HSE06 predicts that hexagonal AgLi$_2$P (P6$_3$/mmc) has a calculated band gap of 0.0 eV.
HSE06, with r2SCAN's spin-orbit correction gives Cd2ZnS3 (Cmc21) (light: lamp, lifetime: 1, gap: HSE06, bands: semilocal) a calculated band gap in the cell of 2.49 eV.
r²SCAN gives tetragonal GeNiPd (P4/nmm) a volume of 14 Å³/atom.
r²SCAN gives orthorhombic Cs$_2$Se$_3$V (Cmcm) a density of 4.43 g/cm³, an energy above competing phases of 27 meV/atom and a cohesive energy of 3.54 eV/atom.
In the lab, B3Cr2 (Cmcm) shows a volume of 8.10 Å³/atom (diffraction). r²SCAN gives orthorhombic B$_3$Cr$_2$ (Cmcm) a volume of 8 Å³/atom.
r²SCAN predicts that CoO2 (I4/m) has a calculated band gap of 0.1 eV.
r2SCAN+rVV10 predicts that the (101) surface plane of tetragonal BeHg$_3$Se$_4$ (I$\bar{4}$2m) has a surface energy of 0.4 J/m2.
r2SCAN+DMFT at 600 K with a fixed double counting, paramagnetic predicts that ZrTiC2 (R-3m) has a paramagnet's gap by DMFT of 0.0 eV, a mass enhancement by DMFT of 1.02, an electronic heat capacity coefficient γ by DMFT, per formula unit of 1.3 mJ/(mol K²), a largest instantaneous local moment along one axis by DMFT of 1.45 μB and a paramagnet's largest lasting local moment along one axis by DMFT of 0.01 μB.
r²SCAN predicts that orthorhombic In$_9$Ir$_4$Tm$_{11}$ (Cmmm) has a volume of 23 Å³/atom.
PBEsol+DMFT at 600 K with a fixed double counting predicts that hexagonal MoRu$_3$ (P$\bar{6}$m2) has a magnetic ions' share of the states at the poorer edge of the gap by DMFT, taken as 0 if there is no gap or a wide band sets it of 0.00 %.
r²SCAN predicts that the (120) surface plane of enargite-type copper selenophosphate has a surface energy of 0.2 J/m2.
r²SCAN predicts that monoclinic AsRb$_2$S$_3$ (C2/m) has a volume of 35 Å³/atom.